Computed values

Calculations on β-Y2Si2O7 ((100) in-plane biaxial strain of -3%, no out-of-plane cell relaxation) with DFT-PBEsol yield an energy relative to the unstrained structure of 22.47 meV atom⁻¹ and an average of the two in-plane principal stresses (tension taken as positive) of -9.457 GPa.

With DFT-PBEsol, we obtain for PbSiGe2 (space group P3m1) a formation enthalpy of 0.3 eV/atom.

With DFT-PBE, we obtain for MgZn5O6 (space group P3m1) (+2% biaxial strain in the (0001) plane, other dimensions held) a theoretical smallest direct gap of 0.922 eV.

Calculations on InSb (space group Pmmn) with DFT (LDA) (remark: doubtful) yield a volume per atom of 27 Å³ per atom. Experimentally, InSb (F-43m) has a volume of 33.85 Å³/atom (diffraction).

Calculations on MnTe (space group Fm-3m) with DFT-PBE yield a net magnetic moment μ of 2.2 Bohr magnetons per atom.

Calculations on PtZr (space group Pm-3m) with revPBE yield a volume per atom of 19 Å³ per atom. Measurements on it find a volume of 18.13 Å³/atom (diffraction).

Calculations on Cd3SeTe2 (space group I-4m2) (uniaxial strain ∥ [100]: -3.6%) with HSE06@PBE yield a theoretical smallest direct gap of 1.131 eV.

Calculations on W2Ta (space group Fmmm) ((001) in-plane biaxial strain of +1.5%, no out-of-plane cell relaxation) with DFT-PBE yield a ⟨d_NN⟩ of 2.767 angstrom, a distance from tantalum to the closest atom in its first coordination shell of 2.827 angstrom and a longest center-to-vertex distance in the Ta coordination polyhedron of 2.837 angstrom.

With PET-MAD-S 1.6 (machine-learned potential), we obtain for SnZn2GeO6 (space group R3) (at 16 gigapascals) a volume per atom of 10 Å³ per atom.

With DFT (LDA), we obtain for SmTe (space group P63/mmc) (initialized in the wurtzite phase) a density ρ of 5.931 g cm⁻³, a ⟨d_NN⟩ of 3.097 angstrom, a cell length a of 5.365 angstrom, a c-axis lattice parameter of 6.244 angstrom and a smallest separation between any samarium atom and another atom of 3.097 angstrom. As measured, SmTe (NaCl type, Fm-3m) has a density of 6.4391 g/cm³ (powder, 300 K, X-ray diffraction).

Calculations on 3R-WS2 (-2% (10-10) biaxial strain) with rev-vdW-DF2 yield a volume per atom of 17 Å³ per atom. Experiment gives unstrained WS2 (R3m) a volume of 17.74 Å³/atom (diffraction).

With PET-MAD-S 1.6 (machine-learned potential), we obtain for MgPbSSe (space group P3m1) a formation enthalpy of -1.0 eV/atom.